Calculated properties

## Na2AuNbO4 (space group P-6m2)
MACE-MPA-0 (machine-learned potential) results
volume per atom: 15.7 Å3/atom

## SrBi2Ta2O9 (space group I4/mmm), at 2 GPa
PET-OMat-S (machine-learned potential) results
volume per atom: 13.6 Å3/atom
experiment: SrBi2Ta2O9 (I4/mmm) at ambient pressure: volume = 13.85 Å³/atom (diffraction)